PBE+D3(BJ) gives In4Ga4S3Se5 (space group P3m1, trigonal) a calculated energy gap of 0.6 eV. r2SCAN gives GeSi5 (space group Imm2, orthorhombic) (sheared by +1.2% between the [100] and [001] axes) (remark: doubtful) an electron effective mass of 0.27 m_0. PBE+D3(BJ) gives In2O2BrI (space group P4mm, tetragonal) a cell volume per atom of 21 Å³ per atom. PBEsol gives a two-dimensional crystal of HfZrS4 an ionization potential of 6.4 eV. revPBE predicts that Zr4Co7Ge6 (space group Im-3m, cubic) (-0.5% [001] uniaxial strain) has a cell volume per atom of 15 Å³ per atom. LDA gives CuAl3 (space group P4/mmm, tetragonal) a density of states N(E) averaged over approximately EF ± 0.2 eV of 0.294 states/eV per atom and a mean magnitude of the group velocity on the Fermi surface of 11.14 10⁵ m/s. MACE-MPA-0 (machine-learned potential) predicts that orthorhombic MnAl6 has a cell volume per atom of 15 Å³ per atom. SevenNet-0 (machine-learned potential) gives Ge3Sn3N8 (space group P-6, hexagonal) a lowest optical-branch frequency at the BZ center (negative for an imaginary mode) of -61.90 cm-1. LDA gives SiIn (space group Fm-3m, cubic) a calculated energy gap of 0.0 eV. In the lab, SiO2 (P3221) shows a volume of 13.03 Å³/atom (diffraction). Tersoff (force field) gives silicon(IV) oxide (space group C2, monoclinic) a cell volume per atom of 19 Å³ per atom. HSE06 predicts that LaSnAlTiO6 (space group F-43m, cubic) (-2.4% [001] uniaxial strain) has a calculated minimum vertical band gap of 3.023 eV. WC+SOC gives ZrNb4C2N3 (space group R-3m, rhombohedral) a density of states N(E) averaged over approximately EF ± 0.2 eV of 0.424 states/eV per atom. PBE gives HfCoSi2 (space group Pmma) a density of states N(E) averaged over approximately EF ± 0.2 eV of 0.748 states/eV per atom. As measured, GaN (P63mc) has a volume of 11.52 Å³/atom (diffraction). rev-vdW-DF2 predicts that gallium mononitride (space group P63/mmc, hexagonal) has a cell volume per atom of 16 Å³ per atom. PBEsol predicts that a sheet of HfBr2 (remark: doubtful) has a harmonic mean of the directional hole effective masses of 0.846 m_0. GFN1-xTB (tight binding) gives Sn5Ge2Si3 (space group R3m, rhombohedral) (remark: without LO-TO splitting) a highest-frequency Γ mode without LO–TO splitting of 426 cm-1.